Computed values

When AgRhAl4Cu4 in No. 83 is calculated with PBEsol, the atomic volume is 13.1 Å³ per atom. When C14 YRu2 is calculated with PET-OMat-S (machine-learned potential), the atomic volume is 17.8 Å³ per atom. When Ta6Ru7 in No. 166 is calculated with r2SCAN, the atomic volume is 15.8 Å³ per atom. When CsMo3Te3 in No. 176 is calculated with r2SCAN, the atomic volume is 30.5 Å³ per atom. We ran r2SCAN on alpha2-Ti3Al and found that its atomic volume is 16.6 Å³ per atom. Experiment gives Ti3Al (P63/mmc) a volume of 16.72 Å³/atom (300 K, diffraction). When PdAg2 in No. 139 is calculated with PET-OMAD-S (machine-learned potential), the atomic volume is 15.8 Å³ per atom. When Sc6Sb3AsSe2 in No. 12 is calculated with r2SCAN, the atomic volume is 22.9 Å³ per atom. We ran r2SCAN on CaY2As2 in No. 127 and found that its atomic volume is 24.5 Å³ per atom. We ran r2SCAN on YNb2O6 in No. 12 and found that its atomic volume is 13.6 Å³ per atom. When Pt9LiAg2 in P-3m1 is calculated with PBEsol, the atomic volume is 14.9 Å³ per atom. When GaAl3As2Sb2 in No. 8 is calculated with LDA, the atomic volume is 25.2 Å³ per atom. We ran PBEsol on BaMg2Te2S in No. 44 and found that its atomic volume is 28.7 Å³ per atom. We ran PET-OMat-S (machine-learned potential) on TiTa5Ni2 in No. 115 and found that its atomic volume is 16.2 Å³ per atom. We ran r2SCAN on γ′-Ni3Al and found that its atomic volume is 11.0 Å³ per atom. When ZrTaNb6 in No. 38 is calculated with MACE-MPA-0 (machine-learned potential), the atomic volume is 18.8 Å³ per atom. When Cs2Tl3Br5 in No. 12 is calculated with PET-MAD-S 1.6+D3(BJ) (machine-learned potential), the atomic volume is 40.7 Å³ per atom. When CdIn2SiAs4 in No. 121 is calculated with HSE06, the atomic volume is 26.1 Å³ per atom. We ran HSE06 on Ag2HgSiS3Te in No. 8 and found that its atomic volume is 24.6 Å³ per atom. When Sb6Se4Te5 in No. 12 is calculated with MACE-MPA-0+D3(BJ) (machine-learned potential), the atomic volume is 29.5 Å³ per atom. We ran PBEsol on U2Co3Si in P63/mmc and found that its atomic volume is 13.6 Å³ per atom. We ran SevenNet-l3i5+D3(BJ) (machine-learned potential) on ScOBr in No. 59 and found that its atomic volume is 20.3 Å³ per atom. When it is measured, the volume is 20.36 Å³/atom (293 K, diffraction). When SnHg3Se4 in No. 31 is calculated with PBEsol, the atomic volume is 30.6 Å³ per atom. We ran PBEsol on Sr2Ag2NiO2Se2 in No. 139 and found that its atomic volume is 17.4 Å³ per atom. When P2WO8 in No. 164 is calculated with rVV10, the atomic volume is 12.3 Å³ per atom. When SrMgZnGe2 in No. 22 is calculated with PBEsol, the atomic volume is 21.3 Å³ per atom. When MgHf4N5 in No. 87 is calculated with PET-OMat-S (machine-learned potential), the atomic volume is 11.4 Å³ per atom. When Sn2Ge2STe3 in No. 8 is calculated with LDA, the atomic volume is 26.2 Å³ per atom. When WMoSSe3 in Pmc21 is calculated with r2SCAN+D3(BJ), the atomic volume is 19.9 Å³ per atom. When wurtzite GaSb in No. 186 is calculated with vdW-DF2, the atomic volume is 33.8 Å³ per atom. We ran HSE06+D3(BJ) on TaHf2S4Se2 in Cm and found that its atomic volume is 20.9 Å³ per atom. When Ti2PtAgAl2 in P-6m2 is calculated with r2SCAN, the atomic volume is 15.8 Å³ per atom. We ran r2SCAN on Zn3CdHg2S6 in No. 1 and found that its atomic volume is 22.4 Å³ per atom.